Simulation summary

Mg4Ag2InGaS8 (Amm2) by GW (G0W0 from r2SCAN) -> strong optical absorption onset E_onset at 10 μm⁻¹ 4.325 eV, reflectance at 589 nm 14.18 %, n(589 nm) 2.208, absorption index k at 589 nm 0.000, n(193 nm) 2.636, absorption index k at 193 nm 0.986
Au2Ag3 (R-3m) by PET-MAD-S 1.6 (machine-learned potential) (remark: without LO-TO splitting) -> maximum zone-center phonon frequency (no LO-TO splitting) 153 1/cm
RuRhCo (I4mm) by PBEsol+DMFT -> highest long-lived on-site d-electron moment in the paramagnetic (PM) phase 0.594 μ_B, largest instantaneous d-shell magnetic moment 1.618 μ_B
As2Ir2Sc (Fmmm) by DFT-r2SCAN -> lattice parameter a 5.678 Å, b lattice parameter 5.677 Å, cell length c 10.65 Å, ρ_calc 11.20 g/cc, mean nearest-neighbor separation 2.588 Å, average nearest-neighbor distance around Ir (CN = 4) 2.461 Å
Ga2N8Sc5Y (Cm), neutral nitrogen monovacancy (V_N) (site 8 of 8), 48-atom cell, μ_i = μ_i(pure element) by r2SCAN+D3(BJ)+SOC -> defect formation energy 4.45 eV
chromium pentafluoride (CrF5) (Pbcm), oxygen at the fluorine position (O_F) (site 3 of 4), 1 out of 20 by rVV10 -> total magnetic moment per cell 3 μ_B, largest atomic spin magnetic moment 0.815 μ_B
Hf3Mo2Pd (Cmmm), neutral hafnium monovacancy (V_Hf) (14-fold site), 24-atom supercell by DFT-PBEsol -> near-Fermi-level density of states (DOS, window half-width ≈ 0.4 eV) 0.968 states/eV per atom
post-perovskite magnesium metagermanate (Cmcm), gold at the magnesium position (Au_Mg), 1 out of 6 by DD-RSH-CAM -> computed largest E_g near the Fermi energy 4.096 eV, computed energy gap between occupied and unoccupied states 4.096 eV, total magnetic moment per cell 1 μ_B, largest atomic spin magnetic moment 0.585 μ_B [experimental value: undoped MgGeO3 (Pbca): optical gap 5.68 eV (polycrystal, 295 K, diffuse reflectance)]
zinc-blende beryllium selenide (F-43m), phosphorus at the beryllium position (P_Be), 1 out of 27 by DFT (LDA) -> computed largest E_g near the Fermi energy 0.888 eV, computed energy gap between occupied and unoccupied states 0.000 eV [experimental value: undoped BeSe (adamantine, F-43m): band gap 4.3 eV (300 K)]
Ag6Cu2Ti (Immm) by DFT-r2SCAN -> average volume per atom 16.1 Å³/atom
CrIr5 (10-10) (P-62m), film 4.1 angstroms in thickness by DFT-r2SCAN (remark: doubtful: it includes the strain energy of another functional's geometry) -> surface energy per unit area 3.05 J/m^2
COTi2 (P4/mmm) by MS0 -> computed electronic band gap 0.00 eV
Hg3Se2Te (010) (Cc), film 6.7 angstroms in thickness by mBEEF (remark: doubtful: it includes the strain energy of another functional's geometry) -> surface energy per unit area 0.14 J/m^2
BaO3Zn2 (Immm) by rigid-ion Morse (force field) (remark: doubtful: it relaxed to a cell whose proportions differ from the given one's by over 8%) -> average volume per atom 12.9 Å³/atom
tellurium trioxide (TeO3) (P6322), tantalum at the tellurium position (Ta_Te), 1 out of 12 by DFT-HSE06 -> total magnetic moment per cell 1 μ_B, largest atomic spin magnetic moment 0.120 μ_B
CdCsCuS2 (Cmme) by PET-OMAD-S (machine-learned potential) -> elastic Debye temperature θ_D 143.6 K
stannous chloride (SnCl2) (C2/m) by rVV10 -> average volume per atom 27.7 Å³/atom [experimental value: SnCl2 (Pnma): volume 26.49 Å³/atom (diffraction)]
Al4PtSi (P4/mmm) by SCAN+rVV10 -> near-Fermi-level density of states (DOS, window half-width ≈ 0.4 eV) 0.281 states/eV per atom
Ca6TaO8 (I4/mmm), F substituting for O (6-fold site), 1 in 16 by HISS -> near-Fermi-level density of states (DOS, window half-width ≈ 0.4 eV) 0.175 states/eV per atom
Ag2O4P (I4/mmm), neutral silver monovacancy (V_Ag), 28-atom cell, μ_i = μ_i(pure element) by DFT-r2SCAN -> defect formation energy 1.10 eV
FeTaTi2 (P4/mmm), neutral antisite tantalum on the iron sublattice (Ta_Fe), 32-atom supercell by r2SCAN+rVV10 -> near-Fermi-level density of states (DOS, window half-width ≈ 0.4 eV) 0.852 states/eV per atom
O5SrV2 (P21/m), rubidium at the strontium position (Rb_Sr), 1 out of 4 by DFT-r2SCAN (remark: doubtful) -> total magnetic moment per cell 0.007 μ_B, largest atomic spin magnetic moment 0.765 μ_B
MoRu2Si (110) (P4/mmm), film 8.1 angstroms in thickness by r2SCAN+SOC -> surface energy per unit area 2.56 J/m^2
AgInSn3 (001) (C2/m), film 11.6 angstroms in thickness by DFT (LDA) -> near-Fermi-level density of states (DOS, window half-width ≈ 0.2 eV) 0.400 states/eV per atom